## orthorhombic BaCaO2 (barium calcium oxide) in Pnma
r²SCAN results
lattice thermal conductivity κa at 300 K from r2SCAN BTE calculations: 3.09 W/m-K
r2SCAN lattice thermal conductivity κL in the b direction at 300 K from the phonon Boltzmann equation: 4.66 W/m-K
lattice thermal conductivity κL in the c direction at 300 K from the phonon BTE with the r2SCAN functional: 3.32 W/m-K
phonon MFP at 50% of cumulative κL at 300 K from the Boltzmann transport equation with r2SCAN: 22.8 nm
isotope-pure κph at T = 300 K, averaged over directions (BTE, r2SCAN): 3.70 W/m-K
four-phonon scattering fraction for heat-carrying modes at 300 K from the Boltzmann transport equation with r2SCAN: 6.9 %

## chalcopyrite-type NaPN2
r²SCAN results
lattice thermal conductivity κa at 300 K from r2SCAN BTE calculations: 18.50 W/m-K
r2SCAN lattice thermal conductivity κL in the b direction at 300 K from the phonon Boltzmann equation: 18.50 W/m-K
lattice thermal conductivity κL in the c direction at 300 K from the phonon BTE with the r2SCAN functional: 16.85 W/m-K
phonon MFP at 50% of cumulative κL at 300 K from the Boltzmann transport equation with r2SCAN: 71.2 nm
isotope-pure κph at T = 300 K, averaged over directions (BTE, r2SCAN): 17.96 W/m-K
four-phonon scattering fraction for heat-carrying modes at 300 K from the Boltzmann transport equation with r2SCAN: 7.2 %

## hexagonal CaAgAs (calcium silver arsenide) in P-62m
r²SCAN results
remark: without scattering by electrons
lattice thermal conductivity κa at 300 K from r2SCAN BTE calculations: 1.49 W/m-K
r2SCAN lattice thermal conductivity κL in the b direction at 300 K from the phonon Boltzmann equation: 1.49 W/m-K
lattice thermal conductivity κL in the c direction at 300 K from the phonon BTE with the r2SCAN functional: 2.30 W/m-K
isotope-pure κph at T = 300 K, averaged over directions (BTE, r2SCAN): 1.77 W/m-K
largest principal value of the r2SCAN BTE lattice thermal conductivity tensor at 300 K: 2.30 W/m-K

## tetragonal CdInAlSe4 (cadmium indium aluminum selenide) in I-4
r2SCAN+rVV10 results
lattice thermal conductivity κa at 300 K from r2SCAN BTE calculations: 3.83 W/m-K
r2SCAN lattice thermal conductivity κL in the b direction at 300 K from the phonon Boltzmann equation: 3.83 W/m-K
lattice thermal conductivity κL in the c direction at 300 K from the phonon BTE with the r2SCAN functional: 4.81 W/m-K
phonon MFP at 50% of cumulative κL at 300 K from the Boltzmann transport equation with r2SCAN: 85.6 nm
isotope-pure κph at T = 300 K, averaged over directions (BTE, r2SCAN): 4.22 W/m-K
four-phonon scattering fraction for heat-carrying modes at 300 K from the Boltzmann transport equation with r2SCAN: 11.5 %

## cubic MgZn3Se4 (magnesium zinc selenide) in P-43m
r2SCAN+rVV10 results
lattice thermal conductivity κa at 300 K from r2SCAN BTE calculations: 13.13 W/m-K
r2SCAN lattice thermal conductivity κL in the b direction at 300 K from the phonon Boltzmann equation: 13.13 W/m-K
lattice thermal conductivity κL in the c direction at 300 K from the phonon BTE with the r2SCAN functional: 13.13 W/m-K
phonon MFP at 50% of cumulative κL at 300 K from the Boltzmann transport equation with r2SCAN: 116.6 nm
isotope-pure κph at T = 300 K, averaged over directions (BTE, r2SCAN): 13.79 W/m-K
four-phonon scattering fraction for heat-carrying modes at 300 K from the Boltzmann transport equation with r2SCAN: 16.0 %

## orthorhombic Cd3TeSe2 in Fdd2
r2SCAN+rVV10 results
lattice thermal conductivity κa at 300 K from r2SCAN BTE calculations: 2.54 W/m-K
r2SCAN lattice thermal conductivity κL in the b direction at 300 K from the phonon Boltzmann equation: 2.63 W/m-K
lattice thermal conductivity κL in the c direction at 300 K from the phonon BTE with the r2SCAN functional: 2.89 W/m-K
phonon MFP at 50% of cumulative κL at 300 K from the Boltzmann transport equation with r2SCAN: 102.0 nm
isotope-pure κph at T = 300 K, averaged over directions (BTE, r2SCAN): 2.70 W/m-K
four-phonon scattering fraction for heat-carrying modes at 300 K from the Boltzmann transport equation with r2SCAN: 27.1 %

## trigonal InGeTe3 in P-31m
r2SCAN+rVV10 results
lattice thermal conductivity κa at 300 K from r2SCAN BTE calculations: 2.26 W/m-K
r2SCAN lattice thermal conductivity κL in the b direction at 300 K from the phonon Boltzmann equation: 2.26 W/m-K
lattice thermal conductivity κL in the c direction at 300 K from the phonon BTE with the r2SCAN functional: 0.77 W/m-K
phonon MFP at 50% of cumulative κL at 300 K from the Boltzmann transport equation with r2SCAN: 35.9 nm
isotope-pure κph at T = 300 K, averaged over directions (BTE, r2SCAN): 1.78 W/m-K
four-phonon scattering fraction for heat-carrying modes at 300 K from the Boltzmann transport equation with r2SCAN: 7.2 %
expt.: InGeTe3 (R-3): thermal conductivity = 0.75 W/(m K) (polycrystal, 95% dense, 295 K, laser flash), thermal conductivity = 0.78 W/(m K) (polycrystal, 295 K, laser flash with Dulong-Petit heat capacity)

## orthorhombic K2CuNbSe4 (potassium copper niobium selenide) in Fddd
r²SCAN results
lattice thermal conductivity κa at 300 K from r2SCAN BTE calculations: 0.85 W/m-K
r2SCAN lattice thermal conductivity κL in the b direction at 300 K from the phonon Boltzmann equation: 0.35 W/m-K
lattice thermal conductivity κL in the c direction at 300 K from the phonon BTE with the r2SCAN functional: 0.26 W/m-K
phonon MFP at 50% of cumulative κL at 300 K from the Boltzmann transport equation with r2SCAN: 4.4 nm
isotope-pure κph at T = 300 K, averaged over directions (BTE, r2SCAN): 0.49 W/m-K
four-phonon scattering fraction for heat-carrying modes at 300 K from the Boltzmann transport equation with r2SCAN: 24.0 %